First-principles data

DFT (PBE) run on Pb3(PO4)2 (lead(II) phosphate) (Cm, no. 8) finished: total magnetic moment per atom = 0.00 μB/atom
DFT (r2SCAN) run on La2Fe8Ni9 (R-3m) finished: total magnetic moment per atom = 1.44 μB/atom
DFT (r2SCAN) run on ordered Ba0.5Ca0.5 (Fd-3m, no. 227) finished: total magnetic moment per atom = 0.00 μB/atom
DFT (PBE) run on nine-layer rhombohedral barium ruthenate finished: total magnetic moment per atom = 0.00 μB/atom [expt.: BaRuO3 (3C cubic perovskite, Pm-3m): saturation moment per atom = 0.16 μB]
hybrid DFT (HSE06) run on MgBeF4 (I41/amd, no. 141) finished: total magnetic moment per atom = 0.00 μB/atom
DFT (r2SCAN) run on Nb3Mo4N5 (P-6m2) finished: total magnetic moment per atom = 0.00 μB/atom
DFT (PBE) run on Hf2Pt2Sn (P4/mbm) finished: total magnetic moment per atom = 0.00 μB/atom
DFT (r2SCAN) run on MgAl2S4 (P-42c) finished: total magnetic moment per atom = 0.00 μB/atom
r²SCAN+U run on Fe3SbAs2O12 (I41md, no. 109) finished: total magnetic moment per atom = 0.00 μB/atom
DFT (r2SCAN) run on Eu2Ti2O5S2 (I4/mmm, no. 139) (remark: the magnetic order is undecided) finished: total magnetic moment per atom = 1.09 μB/atom
DFT (r2SCAN) run on MgPdSi (Pnma, no. 62) finished: total magnetic moment per atom = 0.00 μB/atom
DFT (r2SCAN) run on Hf2Zr2Al2Si (Cmmm, no. 65) finished: total magnetic moment per atom = 0.00 μB/atom
DFT (r2SCAN) run on Rb2NaCrF6 (Fm-3m, no. 225) finished: total magnetic moment per atom = 0.30 μB/atom
r²SCAN+U+rVV10 run on CoMoI5 (Ama2, no. 40) finished: total magnetic moment per atom = 0.00 μB/atom
DFT (PBE) run on LiTa2W2B5 (Cmcm, no. 63) finished: total magnetic moment per atom = 0.00 μB/atom
DFT (r2SCAN) run on NbWC (P4/nmm, no. 129) finished: total magnetic moment per atom = 0.00 μB/atom
DFT (r2SCAN) run on LiTaN2 (Fd-3m, no. 227) finished: total magnetic moment per atom = 0.00 μB/atom
DFT (r2SCAN) run on CuNiO2 (P63/mmc, no. 194) finished: total magnetic moment per atom = 0.25 μB/atom
DFT (r2SCAN) run on Th2Mn3Ge2C2 (I4/mmm, no. 139) finished: total magnetic moment per atom = 0.00 μB/atom
DFT (r2SCAN) run on Li2IrO4 (P2/c, no. 13) finished: total magnetic moment per atom = 0.00 μB/atom
DFT (PBE) run on B2 NiGa (Pm-3m) finished: total magnetic moment per atom = 0.00 μB/atom
DFT (r2SCAN) run on YTi2Te4 (C2/m, no. 12) finished: total magnetic moment per atom = 0.00 μB/atom
DFT (PBE) run on KLiO (C2/c, no. 15) finished: total magnetic moment per atom = 0.00 μB/atom
DFT (r2SCAN) run on RaMgAcTaO6 (R-3m, no. 166) finished: total magnetic moment per atom = 0.00 μB/atom
r²SCAN+rVV10 run on KAgCl2 (potassium dichloroargentate) (I41/amd, no. 141) finished: total magnetic moment per atom = 0.00 μB/atom
r²SCAN+U+rVV10 run on AgMnFeCl6 (R3, no. 146) finished: total magnetic moment per atom = 0.00 μB/atom
vdW-DF3-opt2 run on Hg2TiI6 (P-1, no. 2) finished: total magnetic moment per atom = 0.00 μB/atom
DFT (r2SCAN) run on Rb2KInF6 (P21/c) finished: total magnetic moment per atom = 0.00 μB/atom
DFT (r2SCAN) run on Ba4S3Cl2 (R-3m, no. 166) finished: total magnetic moment per atom = 0.00 μB/atom
r²SCANh run on Li4ICl3 (I-42m) finished: total magnetic moment per atom = 0.00 μB/atom
DFT (r2SCAN) run on Hf3Ga2 (P4/mbm) finished: total magnetic moment per atom = 0.11 μB/atom
r²SCAN+U run on MnPd2F6 (P21/c) finished: total magnetic moment per atom = 0.00 μB/atom